Co₄CsGe₃ [No. 123] by r2SCAN+rVV10 => maximum on-site magnetic moment 0.91 μB, spontaneous magnetization 0.00 T, unsigned degree of spin polarisation at EF 0.00 %, energetic preference for ferromagnetism over the lowest-lying alternative ordering -26 meV per magnetic atom
Ni₃CaO₆ [No. 182] by r2SCAN+U => maximum on-site magnetic moment 1.67 μB, spontaneous magnetization 0.00 T, energetic preference for ferromagnetism over the lowest-lying alternative ordering -4 meV per magnetic atom
1T-vanadium(IV) selenide by r2SCAN+rVV10 (remark: the magnetic order is undecided) => maximum on-site magnetic moment 1.23 μB, spontaneous magnetization 0.20 T, unsigned degree of spin polarisation at EF 83 %, energetic preference for ferromagnetism over the lowest-lying alternative ordering 3 meV per magnetic atom
Pd₃Fe₇ [No. 129] by r2SCAN (remark: the magnetic order is undecided) => maximum on-site magnetic moment 3.16 μB, spontaneous magnetization 0.00 T, unsigned degree of spin polarisation at EF 0.00 %, energetic preference for ferromagnetism over the lowest-lying alternative ordering -3 meV per magnetic atom
Fe₉O₁₀ [No. 2] by r2SCAN+U+rVV10 => maximum on-site magnetic moment 3.63 μB, spontaneous magnetization 0.00 T, energetic preference for ferromagnetism over the lowest-lying alternative ordering -89 meV per magnetic atom [experiment: Fe0.9O (alloy, Fm-3m): saturation magnetisation = 0.251 T (298 K, anomalous ferromagnetic-like off-stoichiometric sputtered film, antiferromagnetic in bulk, SQUID magnetometry)]
MnLi₁₄N₅ [No. 65] by PBE0 => maximum on-site magnetic moment 3.31 μB, spontaneous magnetization 0.00 T, energetic preference for ferromagnetism over the lowest-lying alternative ordering -162 meV per magnetic atom
L10 PdNi by r2SCAN => maximum on-site magnetic moment 0.96 μB, spontaneous magnetization 0.55 T, unsigned degree of spin polarisation at EF 80 %, energetic preference for ferromagnetism over the lowest-lying alternative ordering 59 meV per magnetic atom
PdTa4S8 [P63/mmc] by r2SCAN => maximum on-site magnetic moment 0.45 μB, spontaneous magnetization 0.06 T, unsigned degree of spin polarisation at EF 2 %, energetic preference for ferromagnetism over the lowest-lying alternative ordering 8 meV per magnetic atom
Mn₅Ge₃ [No. 140] by r2SCAN => maximum on-site magnetic moment 3.54 μB, spontaneous magnetization 0.00 T, unsigned degree of spin polarisation at EF 0.00 %, energetic preference for ferromagnetism over the lowest-lying alternative ordering -40 meV per magnetic atom [experiment: Mn5Ge3 (P63/mcm): saturation magnetisation = 1.24 T; Mn5Ge3 (hexagonal D8_8 (Mn5Si3 type), P63/mcm): ordered moment = 2.82 μB (single crystal, for Mn, 2 K, isothermal dc magnetization)]
Zn₂FeRuP₄O₁₄ [No. 2] by r2SCAN+rVV10 (remark: the magnetic order is undecided) => maximum on-site magnetic moment 3.42 μB, spontaneous magnetization 0.19 T, energetic preference for ferromagnetism over the lowest-lying alternative ordering -1 meV per magnetic atom
Pt₃Ni₅ [No. 71] by r2SCAN => maximum on-site magnetic moment 0.92 μB, spontaneous magnetization 0.62 T, unsigned degree of spin polarisation at EF 79 %, energetic preference for ferromagnetism over the lowest-lying alternative ordering 44 meV per magnetic atom
BiPd₆Mn₃ [No. 12] by r2SCAN => maximum on-site magnetic moment 4.19 μB, spontaneous magnetization 0.00 T, unsigned degree of spin polarisation at EF 0.00 %, energetic preference for ferromagnetism over the lowest-lying alternative ordering -133 meV per magnetic atom